Mn2CoIn (F-43m)
functional: GGA-PBEsol
remark: doubtful
lattice constant a: 5.958 Å
density: 8.907 g/cm³
mean distance to the nearest neighbour: 2.580 Å
observed: a = 6.142 Å (polycrystal, powder XRD)